Computed values

Crystal  Symmetry  Case  measured  Method  Remark  Result
MnP-type NiSi  Pnma  -  -  WC  -  density of states within about 0.2 eV of the Fermi energy 0.257 states/eV per atom
BiSbSeTe2  -  free-standing 2D crystal, biaxially strained in plane by +2%  -  PBE+D3(BJ)  -  electron affinity (EA) 4.65 eV
MoSeTe  P-6m2  -  -  DFT-LDA  -  E_form -0.48 eV/atom
TaC  F-43m  -  TaC (Fm-3m): volume 11.04 Å³/atom (diffraction)  GGA-PBE  -  V/N 14.0 Å³/atom
W3MoO8  -  sheet  -  GLLB-SC  -  computed min. direct gap 2.288 eV
NbTaLi2O6  R3  (0001) plane strained biaxially by +4.5%  -  HSE06@PBE  -  computed bandgap 5.84 eV
Cu4Ni2Pt  R3m  -  -  EAM (force field)  without LO-TO splitting  highest-frequency Γ mode without LO–TO splitting 290 cm-1
CuAu-ordered GaAlAs2  P-4m2  -  -  GW (G0W0@PBE)  -  computed bandgap 1.88 eV